Simulation summary

We ran PBE on rocksalt calcium selenide and found that its average volume per atom is 26.5 Å3/atom. We ran r²SCAN on Pt₂HgTe₃ in P3̄m1, #164 ((0001)-plane biaxial strain: -3%) and found that its average volume per atom is 24.7 Å3/atom. We ran PBE on Hg₂PbS₂Se in I4̄m2, #119 and found that its average volume per atom is 31.5 Å3/atom. When ordered InP₀.₂As₀.₄Sb₀.₄ in Imm2, #44 ((001)-plane biaxial strain: +1.5%) is calculated with PBE, the average volume per atom is 32.0 Å3/atom. When GaAlO3 in R3m is calculated with PBE, the average volume per atom is 9.9 Å3/atom. We ran PBE on Li₂Ta₂P₃Cl₃ in Amm2, #38 and found that its average volume per atom is 18.7 Å3/atom. When layered perovskite Sr₂MoO₄ is calculated with PET-OMat-S (machine-learned potential), the average volume per atom is 14.9 Å3/atom. When LaAlO3 in I4/mcm is calculated with PBE, the average volume per atom is 11.1 Å3/atom. In the lab, LaAlO3 (Pm-3m) shows a volume of 11.08 Å³/atom (diffraction). We ran LDA on AuMnS₂ in R3̄m, #166 and found that its average volume per atom is 15.9 Å3/atom. We ran r²SCAN on Zr2Si3C3Sn2 in P3m1 and found that its average volume per atom is 16.5 Å3/atom. We ran PBE+D3(BJ) on antimony telluride in Pnma, #62 ((100)-plane biaxial strain: +3%) and found that its average volume per atom is 32.6 Å3/atom. As measured, unstrained Sb2Te3 (R-3m) has a volume of 31.97 Å³/atom (302 K, diffraction). When CuBiSeCl₂ in Cmcm, #63 is calculated with r²SCAN+D3(BJ), the average volume per atom is 22.6 Å3/atom. We ran PBEsol on ordered LaI₁.₅Br₁.₅ in P6̄, #174 ((112̄0)-plane biaxial strain: -3%) and found that its average volume per atom is 32.9 Å3/atom. When strontium zirconate in Pm3̄m, #221 (under 5 GPa) is calculated with PET-MAD-S 1.6 (machine-learned potential), the average volume per atom is 13.8 Å3/atom. Experimentally, SrZrO3 (Pnma) at ambient pressure has a volume of 13.79 Å³/atom (diffraction). When LuSc₅Ta₂O₁₄ in C2, #5 ((001)-plane biaxial strain: +2.4%) is calculated with PBEsol, the average volume per atom is 12.0 Å3/atom. When Ga4AsSb3 in Pmm2 is calculated with r²SCAN, the average volume per atom is 27.2 Å3/atom. When Sn in P63/mmc is calculated with PBE, the average volume per atom is 36.4 Å3/atom. When Sn (I41/amd) is measured, the volume is 27.06 Å³/atom (298 K, diffraction). We ran r²SCAN on SnSi₂Ge₃ in I4̄m2, #119 and found that its average volume per atom is 23.5 Å3/atom. We ran MACE-MPA-0 (machine-learned potential) on Ta4VN5 in P-6m2 (+1.6% biaxial strain in the (0001) plane) and found that its average volume per atom is 10.8 Å3/atom. We ran PBEsol on ordered Ba₀.₅Sr₀.₅ZrO₃ in Amm2, #38 and found that its average volume per atom is 14.4 Å3/atom. When zinc-blende GaP in F-43m is calculated with MACE-MPA-0 (machine-learned potential), the average volume per atom is 20.9 Å3/atom. Experiment gives GaP (F-43m) a volume of 20.24 Å³/atom (diffraction). We ran PBEsol on Ti₃GeO₈ in Cm, #8 ((100)-plane biaxial strain: +1.5%) and found that its average volume per atom is 11.3 Å3/atom. We ran r²SCAN on Pt₆Ge₂Si in P6̄, #174 and found that its average volume per atom is 15.2 Å3/atom. When zincblende zinc selenide ((001)-plane biaxial strain: +1%) is calculated with Stillinger-Weber (force field), the average volume per atom is 23.0 Å3/atom. Experiment gives unstrained ZnSe (F-43m) a volume of 22.76 Å³/atom (diffraction). When V₂FeO₃F₃ in P2₁, #4 is calculated with PBE+U, the average volume per atom is 11.7 Å3/atom. We ran MACE-MPA-0 (machine-learned potential) on W₂IrPt in Pmm2, #25 and found that its average volume per atom is 15.2 Å3/atom. When ordered Ba₀.₅Sr₀.₅Zr₀.₅Ti₀.₅O₃ in Pmm2, #25 is calculated with rigid-ion Morse (force field) (remark: doubtful), the average volume per atom is 13.5 Å3/atom. We ran PBE+U on Ba₃Eu₂Hg₅Sn in P6̄m2, #187 and found that its average volume per atom is 34.7 Å3/atom. We ran r²SCAN on ordered Hg₀.₅Zn₀.₅Te in R3m, #160 and found that its average volume per atom is 31.7 Å3/atom. When ordered TlCl₀.₅Br₀.₅ in Amm2, #38 is calculated with PBEsol, the average volume per atom is 30.6 Å3/atom. When wolframite-type scandium tantalate in P2/c, #13 ((100)-plane biaxial strain: -0.8%) is calculated with PBEsol, the average volume per atom is 11.5 Å3/atom. When LaIrGe₃ in I4mm, #107 (under 6 GPa) is calculated with PBE, the average volume per atom is 19.3 Å3/atom.